Calculations on marcasite P2Ru with vdW-DF3-opt2 yield a volume of 14.6 Å³ per atom. Experiment gives it a volume of 14.42 Å³/atom (diffraction).